Calculated properties

When YAu2InSe5 (space group P21/m) is calculated with r2SCAN+rVV10, the ρ is 6.70 g/cm³, the formation energy with respect to competing phases is 173 meV atom⁻¹ and the cohesive energy per atom is 3.79 eV per atom.

We ran r2SCAN+rVV10 on tetragonal Ni₃P (space group #86) and found that its volume is 10.6 Å^3/atom. Measurements on Ni3P (I-4) find a volume of 10.98 Å³/atom (diffraction).